Calculated properties

Fe3Al2Si3 [P-1] was studied in HSE06, where its computed widest gap near the Fermi level equals 1.065 eV and its computed gap between filled and empty levels equals 1.065 eV. As measured, it has a band gap of 0.18 eV (polycrystal, Arrhenius plot of resistivity).